DFT results

| Crystal | Space group | System | Functional | Volume per atom [Å³/atom] | lab value |
|---|---|---|---|---|---|
| ZrNb3C4 | Pm-3m, #221 | - | OFR2 | 11.6 | - |
| Hf2AlC | R3m, #160 | - | DFT (PBEsol) | 16.3 | - |
| Sc2AlN3 | Immm | +2.4% uniaxial strain along [010] | DFT (PBEsol) | 10.4 | - |
| magnesium tetraphosphide | P21/c, #14 | - | PET-MAD-S 1.6+D3(BJ) (machine-learned potential) | 19.3 | volume 19.46 Å³/atom (diffraction) |
| TlInBi2O8 | C2/m, #12 | - | DFT (r2SCAN) | 15.9 | - |
| Sr2Mg3O5 | Immm, #71 | -0.8% uniaxial strain along [001] | hybrid DFT (HSE06) | 12.8 | - |
| MgLa2TiO6 | R-3, #148 | - | SCAN | 12.1 | MgLa2TiO6 (P21/c): volume 12.10 Å³/atom (diffraction) |
| BeTe | F-43m | - | DFT (PBEsol) | 22.0 | - |
| insoluble anhydrite (calcium sulfate) | - | +0.8% uniaxial strain along [100] | DFT (LDA) | 12.3 | unstrained CaSO4 (Cmcm): volume 12.73 Å³/atom (diffraction) |
| chalcopyrite magnesium germanium phosphide | - | -2% biaxial strain in the (100) plane | hybrid DFT (HSE06) | 21.6 | - |
| Mo7Ag | P4/mmm | - | DFT (r2SCAN) | 15.8 | - |
| NbWIr6 | P-6m2 | - | PET-OMat-S (machine-learned potential) | 14.9 | - |
| calcite calcium carbonate | R-3c, #167 | +1.5% biaxial strain in the (10-10) plane | DFT (r2SCAN) | 12.5 | unstrained CaCO3 (R-3c): volume 12.29 Å³/atom (298 K, diffraction) |
| PbSn2ZnSeS3 | Cm, #8 | - | PBEsol0+SOC | 24.9 | - |
| CaPdAlGe | R3m | - | DFT (r2SCAN) | 20.8 | - |
| CaCuSi3 | I4mm, #107 | - | DFT (r2SCAN) | 16.8 | - |